{"formula": "Ga1 N2 Y1", "sg": "R-3m, rhombohedral", "xc": "SevenNet-0 (machine-learned potential)", "formation energy [eV/atom]": -0.8}
{"formula": "Al1 Nb2 Ni5", "sg": "Pmmm, orthorhombic", "xc": "DFT-PBEsol", "formation energy [eV/atom]": -0.2}
{"formula": "Co1 Fe2 Ge1", "sg": "P4/mmm, tetragonal", "xc": "optPBE-vdW", "formation energy [eV/atom]": -0.1}
{"formula": "As1 S2", "sg": "C2/m, monoclinic", "xc": "DFT (LDA)", "formation energy [eV/atom]": -0.2}
{"formula": "LuPd3Au", "sg": "P-1", "xc": "DFT-PBEsol", "formation energy [eV/atom]": -0.6}
{"formula": "Al2 O4 Sr1", "sg": "Ama2, orthorhombic", "xc": "SevenNet-l3i5+D3(BJ) (machine-learned potential)", "formation energy [eV/atom]": -3.1, "experiment": "Al2 O4 Sr1 (P21): formation enthalpy = -2338.9 kJ/mol, or -3.463 eV/atom (298 K)"}
{"formula": "CoAgCu2", "sg": "P2/m", "xc": "DFT (LDA)", "formation energy [eV/atom]": 0.3}
{"formula": "Hf2 In2 O7", "sg": "C2/m, monoclinic", "xc": "MACE-MPA-0 (machine-learned potential)", "formation energy [eV/atom]": -2.7}
{"formula": "Nb2CrMn3Ni6", "sg": "C2/m", "xc": "DFT-PBEsol", "remark": "doubtful", "formation energy [eV/atom]": -0.1}
{"formula": "Ir1 Ru3 W4", "sg": "Fmm2, orthorhombic", "xc": "AM05", "remark": "doubtful: it includes the strain energy of another functional's geometry", "formation energy [eV/atom]": 0.0}
{"formula": "Li1 Pd1 Tl1 Zr1", "sg": "P-43m, cubic", "xc": "r2SCAN+rVV10", "remark": "doubtful: it includes the strain energy of another functional's geometry", "formation energy [eV/atom]": -0.4}
{"formula": "PdSn4", "sg": "Ccce", "xc": "DFT (r2SCAN)", "formation energy [eV/atom]": -0.2, "experiment": "formation enthalpy = -135 kJ/mol"}
{"formula": "Ge2 Pb1 Se2 Te1", "sg": "P3m1, trigonal", "xc": "rMS-RPBEl", "formation energy [eV/atom]": -0.2}
{"formula": "Ag1 In1 Se4 Si1", "sg": "I-4, tetragonal", "xc": "PET-OMAD-S (machine-learned potential)", "formation energy [eV/atom]": -0.4}
{"formula": "Ga2 O4 Ta1", "sg": "Imma, orthorhombic", "xc": "DFT (r2SCAN)", "formation energy [eV/atom]": -1.8}
{"formula": "MgHfPd2", "sg": "Cmmm", "xc": "DFT (r2SCAN)", "formation energy [eV/atom]": -0.7}
{"formula": "Cu2 Ni1", "sg": "P-3m1, trigonal", "xc": "WC", "formation energy [eV/atom]": 0.0}
{"formula": "Bi1 La1 O4", "sg": "C2/c, monoclinic", "xc": "DFT (r2SCAN)", "formation energy [eV/atom]": -2.2}
{"formula": "Br4 Cu1 Sr1", "sg": "I4/mcm, tetragonal", "xc": "DFT-PBEsol", "remark": "doubtful", "formation energy [eV/atom]": -1.3}
{"formula": "BaRh3Sn2", "sg": "P6/mmm", "xc": "SevenNet-0 (machine-learned potential)", "formation energy [eV/atom]": -0.6}
{"formula": "Li4 Zn5", "sg": "I4/mmm, tetragonal", "xc": "DFT (r2SCAN)", "formation energy [eV/atom]": -0.2}
{"formula": "Al2 Co1 Ge2", "sg": "C2/m, monoclinic", "xc": "DFT (LDA)", "remark": "doubtful: it includes the strain energy of another functional's geometry", "formation energy [eV/atom]": -0.2}
{"formula": "Al5 As4 Sb1", "sg": "I-4, tetragonal", "xc": "DFT-PBEsol", "formation energy [eV/atom]": -0.4}
{"formula": "Al2 Pu1", "sg": "P6/mmm, hexagonal", "xc": "rev-vdW-DF2", "remark": "not the ground state; doubtful: it includes the strain energy of another functional's geometry", "formation energy [eV/atom]": -0.4, "experiment": "Al2 Pu1 (Fd-3m): formation enthalpy = -141.9 kJ/mol, or -0.4902 eV/atom"}